1. alpha-nickel molybdate, +2.4% equibiaxial strain in (100), other strain components zero: r²SCAN calculated band gap 2.3 eV; vs experiment: unstrained NiMoO4 (C2/m): band gap 2.2 eV
2. ordered Mg₀.₂Zn₀.₈S₀.₂Te₀.₈ (I4̄m2): r²SCAN calculated band gap 1.8 eV
3. CdBaPF (P4/nmm): HSE06@PBE calculated band gap 1.9 eV
4. V₄Co₃SrO₁₂ (Im3̄): GGA-PBEsol calculated band gap 0.0 eV
5. InAg₂LiCl₆ (R3), in the LiAg₂BiCl₆ lattice: HSE calculated band gap 3.4 eV
6. Cu₃Ni₄ (I4/mmm), +1.5% equibiaxial strain in (001): HSE calculated band gap 0.0 eV
7. RuAl2 (I4/mmm): GGA-PBEsol calculated band gap 0.0 eV; vs experiment: RuAl2 (Fddd): band gap 0.3 eV (polycrystal, 95% dense, Arrhenius fit of resistivity above 500 K)
8. Ba2Na4Sn2SeS5Te2 (Cm): HSE calculated band gap 2.9 eV
9. C₁₆H₁₆N₂S₄ (P1̄): HISS calculated band gap 3.3 eV
10. Ga2BN3 (Imm2), at 5 GPa: HSE calculated band gap 4.2 eV
11. C16H8F6O6S2 (P-1), at 6 GPa: GGA-PBEsol calculated band gap 1.6 eV
12. ordered Ba₀.₅Sr₀.₅ZrO₃ (R3m), under an applied pressure of 20 GPa: HSE (remark: doubtful: the cell's symmetry or starting geometry may have kept it from a lower structure) calculated band gap 5.0 eV
13. GaSrSiH (P3m1), +2.4% equibiaxial strain in (101̄0): GW (G0W0 from HSE06) calculated band gap 1.1 eV
14. IrTi₂Si₂ (P4/mbm): HSE calculated band gap 0.0 eV
15. Cu3Ge (Pm-3m), +1.5% shear strain between [001] and [110]: GGA-PBEsol calculated band gap 0.0 eV
16. AgNb₈ (I4/mmm): HISS calculated band gap 0.0 eV